Computed values

formula & symmetry & case & theory & remark & highest zone-center phonon [cm-1] & experimental value \\
\hline
VRh$_2$Pt & Ama2 & - & DFT (PBEsol) & without LO-TO splitting & 254 & - \\
SrMg$_2$H$_6$ & P-31m & -2.25% biaxial strain in the (11-20) plane & DFT (r2SCAN) & without LO-TO splitting & 1383 & - \\
MnZrO3 & R-3 & - & PET-OMat-S (machine-learned potential) & without LO-TO splitting & 616 & - \\
BAl$_3$P$_3$Sb & Pmm2 & - & DFT-LDA & without LO-TO splitting & 556 & - \\
Bi$_2$OS$_2$ & P4/nmm & -3% biaxial strain in the (110) plane & MACE-MPA-0+D3(BJ) (machine-learned potential) & without LO-TO splitting & 514 & - \\
Cd2Hg2SeTe3 & P3m1 & - & MACE-MPA-0 (machine-learned potential) & without LO-TO splitting & 158 & - \\
Th$_2$N$_2$Se & P-3m1 & - & DFT (r2SCAN) & without LO-TO splitting & 490 & - \\
LaAgAs & P63/mmc & - & HISS & without LO-TO splitting & 209 & - \\
ordered Ba$_{0.25}$Ca$_{0.75}$Ge$_2$ & R32 & -1.5% uniaxial strain along [0001] & DFT (r2SCAN) & without LO-TO splitting & 249 & - \\
BiIn$_3$Se$_6$ & Pm & - & rVV10 & without LO-TO splitting & 195 & - \\
Zn2HfO4 & Imma & - & DFT (r2SCAN) & without LO-TO splitting & 680 & - \\
delafossite PdCoO$_2$ & - & +1.2% biaxial strain in the (0001) plane & DFT (PBEsol) & without LO-TO splitting & 684 & unstrained PdCoO2 (delafossite, R-3m): highest zone-centre phonon 730 cm⁻¹ (single crystal) \\
ordered LiMg$_{0.5}$Hg$_{0.5}$F$_3$ & R3 & - & DFT (r2SCAN) & without LO-TO splitting & 449 & - \\
K$_3$TeO$_3$F$_3$ & R3 & - & DFT (r2SCAN) & without LO-TO splitting & 784 & - \\
WFeIrRh & I-4m2 & - & PET-OMat-S (machine-learned potential) & without LO-TO splitting & 224 & - \\
ordered Cd$_{0.75}$Zn$_{0.25}$S$_{0.75}$Te$_{0.25}$ & Pm & - & DFT-LDA & without LO-TO splitting & 318 & - \\
purple plague (AuAl2) & Fm-3m & -1.5% biaxial strain in the (111) plane, other dimensions held & HSEsol+SOC & without LO-TO splitting & 290 & - \\
CdGa2Se4 & P-42m & on the lattice of CdGa2S4 & DFT (PBEsol) & without LO-TO splitting & 292 & unstrained CdGa2Se4 (I-4): highest zone-centre phonon 257 cm⁻¹ (single crystal, room-temperature Raman) \\
TiZrCGe & P-6m2 & - & DFT (PBEsol) & without LO-TO splitting & 597 & - \\
ScB3As4 & P-4m2 & - & GFN1-xTB (tight binding) & doubtful: it relaxed to a cell whose proportions differ from the given one's by over 8%; without LO-TO splitting & 766 & - \\
AsTeS & C2/m & - & PET-OMAD-S (machine-learned potential) & doubtful: it relaxed to a cell whose proportions differ from the given one's by over 8%; without LO-TO splitting & 365 & - \\
ordered Ga$_{0.5}$Al$_{0.5}$Bi & I-42d & - & DFT (r2SCAN) & without LO-TO splitting & 288 & - \\
cubic BaMoO$_3$ & - & -2% uniaxial strain along [111] & DFT (r2SCAN) & without LO-TO splitting & 548 & - \\
SrSnN2 & I-42d & - & DFT (PBEsol) & without LO-TO splitting & 654 & - \\
Zn$_6$HgS$_6$Se & R3m & - & PET-OMat-S (machine-learned potential) & without LO-TO splitting & 325 & - \\
Ba2SrMg2Sb4 & C2/m & on the lattice of Ba2SrMg2As4 & DFT (PBEsol) & without LO-TO splitting & 300 & - \\
Ni$_2$AuZn$_3$ & P4/mmm & on the lattice of Ni2AuCu3 & hybrid DFT (HSE06) & without LO-TO splitting & 252 & - \\
SrAl$_2$Te$_4$ & I422 & - & DFT (PBEsol) & without LO-TO splitting & 342 & - \\
CsF$_3$ & R-3m & - & DFT (PBEsol) & without LO-TO splitting & 464 & - \\
BaCuZnGa & R3m & - & SevenNet-0 (machine-learned potential) & without LO-TO splitting & 176 & - \\
Ag$_2$HgSnS$_3$Se & Cm & -2% uniaxial strain along [010] & DFT (r2SCAN) & without LO-TO splitting & 334 & - \\
Y$_2$SiMoO$_8$ & I-4 & -1.2% biaxial strain in the (001) plane & DFT (r2SCAN) & without LO-TO splitting & 908 & - \\